Compound; Symmetry; Case; Theory; Work function [eV]; expt.
(100) cubic GePdTe surface; P213; -; r2SCAN+rVV10; 4.89; -
(0001) trigonal AuB3HfMg surface; P-3m1; -; r2SCAN meta-GGA; 4.21; -
(130) tetragonal Au5Sc4Zr surface; P4/m; -; r2SCAN meta-GGA; 3.69; -
(11-20) hexagonal Pt3Ti5 surface; P63/mcm; -; DFT (PBEsol); 3.63; -
(010) orthorhombic ErNiSi2Zn surface; Cmmm; spin-paired calculation; r2SCAN meta-GGA; 4.19; -
(11-2) monoclinic Ti2Zr surface; C2/m; -; r2SCAN meta-GGA; 3.89; -
(001) tetragonal DyNiSb2 surface; P4/nmm; spin-paired calculation; r2SCAN meta-GGA; 4.69; -
(110) orthorhombic AgCs3 surface; Cmcm; -; r2SCAN meta-GGA; 1.95; -
ZrTe; P-6m2; (11-20) surface; r2SCAN+rVV10; 3.70; -
(11-20) hexagonal GeTc3 surface; P63/mmc; -; r2SCAN meta-GGA; 4.29; -
(111) cubic Ge4In3Ir3 surface; Im-3m; -; r2SCAN meta-GGA; 4.32; -
Pt3Zn2Ga; Pmmm; (201) surface; r2SCAN+rVV10; 4.82; -
(102) tetragonal Au2PaSn surface; I4/mmm; -; r2SCAN meta-GGA; 3.94; -
(110) cubic ErHg2Mg surface; Fm-3m; -; DFT-LDA; 4.16; -
YOsSi3; I4mm; (100) surface; DFT (PBEsol); 4.37; -
(010) orthorhombic CdLuTl5Zr surface; Pmmm; -; r2SCAN meta-GGA; 3.60; -
Rh3Sn2Ge; P-62m; (20-21) surface; r2SCAN meta-GGA; 4.63; -
(110) cubic Cd3Li surface; Pm-3m; -; r2SCAN meta-GGA; 3.99; -
(201) orthorhombic H3Ni4 surface; Cmmm; -; r2SCAN meta-GGA; 4.83; -
(112) tetragonal BiPd6Zn surface; P4/mmm; -; r2SCAN meta-GGA; 4.70; -
(151) orthorhombic Ag8Ba surface; Cmmm; -; r2SCAN meta-GGA; 3.41; -
(113) tetragonal Ga2NbRu4Ti surface; P4/mmm; -; DFT (PBEsol); 4.31; -
(104) tetragonal As4BrRb3Zn4 surface; P4/mmm; -; DFT (PBEsol); 3.92; -
orthorhombic VSi2 (vanadium disilicide); F222; (001) face; r2SCAN meta-GGA; 4.21; VSi2 (P6422): work function = 4.63 eV (photoemission in ultrahigh vacuum)